Calculated properties

Formula; Symmetry; System; Theory; Remark; Result; experiment
HfZrO₄ (hafnium zirconate); P-4m2; -1.5% [001] uniaxial strain, lateral dimensions fixed; r²SCAN; -; calculated energy band gap 4.60 eV; -
bct elemental tin; I4/mmm; -3.6% uniaxial strain parallel to [100]; DFT-LDA; -; calculated energy band gap 0.00 eV; unstrained Sn (Fd-3m): band gap 0 eV (at an unstated temperature)
GaIn6As5Sb2; R3m; -; r²SCAN; doubtful: it includes the strain energy of another functional's geometry; E_form -0.31 eV atom⁻¹; -
Mo₂HfN₃; C2/m; C2/m ordering, 50% unlike pairs; r²SCAN; -; "density of states N(E) averaged over approximately EF ± 0.4 eV 0.278 states/eV per atom; relative energy taking the C2/m atomic ordering with 33% unlike-species pairs as zero -41.11 meV/atom"; -
MnBaSb₂; I4/mmm; +1% (001) biaxial strain, out-of-plane dimension fixed; GGA-PBE; -; "largest local magnetic moment (spin contribution) 3.819 μ_B; E(ε) − E(0) 1.806 meV/atom; average of the two in-plane principal stresses (tension taken as positive) 0.927 GPa"; MnBaSb2 (I4/mmm): ordered moment 3.95 μB (for Mn, at 4 K, by neutron diffraction, on a single crystal)
MnK₆Te₄; P6₃mc; ferromagnetic; SCAN; -; largest local magnetic moment (spin contribution) 4.239 μ_B; -
zinc blende indium monophosphide; F-43m; -; PBE+D3(BJ); -; bulk modulus B0 65 GPa; bulk modulus 71 GPa (cubic)
Na2Al2SiAs; P4mm; -; PET-OMat-S (machine-learned potential); -; bulk modulus B0 34 GPa; -
Zn₃CdSe₄; Pmm2; ε_biax = +3.6% in the (100) plane; GLLB-SC; -; directional harmonic mean hole mass ⟨1/mh*⟩⁻¹ 0.256 m_0; -
SiWO₄; Cmmm; -; DFT-LDA; -; E_form -2.67 eV atom⁻¹; -
ZrTiO₄ (zirconium titanate); P2/c; ε_biax = +2% in the (010) plane; BLYP; -; electron band mass 0.72 m_0; -
Mn₂Te₃O₉; P6₃/m; -; PBE+U; -; largest local magnetic moment (spin contribution) 4.080 μ_B; -
4H-metallic silver; P6₃/mmc; -; LAK; -; "density of states N(E) averaged over approximately EF ± 0.2 eV 0.263 states/eV per atom; ⟨vF⟩ 14.50 10⁵ m/s"; -
ScVSi2; Pmn21; +1% biaxial strain in the (001) plane; GGA-PBE; -; "E(ε) − E(0) 2.536 meV/atom; average of the two in-plane principal stresses (tension taken as positive) 2.625 GPa"; -
HfN; P63/mmc; +2.4% uniaxial strain along [0001]; PET-OMAD-S (machine-learned potential); -; cell volume per atom 11.5 Å3/atom; unstrained HfN (Fm-3m): volume 11.53 Å³/atom (diffraction)
Sr2CuTeO6; I4/m; +0.8% biaxial strain in the (001) plane; r²SCAN; -; "largest local magnetic moment (spin contribution) 0.681 μ_B; E(ε) − E(0) 0.997 meV/atom; average of the two in-plane principal stresses (tension taken as positive) 1.686 GPa"; unstrained Sr2CuTeO6 (tetragonal double perovskite, I4/m): ordered moment 0.69 μB (powder, for Cu, 1.5 K, neutron diffraction)